Computed values

Task: estimate the r2SCAN result for beta-SiC.
Answer: V/N 10.3 Å³ per atom
Measurements on SiC (F-43m) find a volume of 10.35 Å³/atom (diffraction).

Q: What does PET-OMat-S (machine-learned potential) give for orthorhombic PdNiGe2 (Pmn2_1, No. 31)?
A: The V/N is 15.2 Å³ per atom.

Q: What does MEAM (force field) give for bcc Cr?
A: The V/N is 12.0 Å³ per atom.
When it is measured, the volume is 11.99 Å³/atom (diffraction).

Task: estimate the MACE-MPA-0 (machine-learned potential) result for CoPtSi4 (R-3m).
Answer: V/N 14.6 Å³ per atom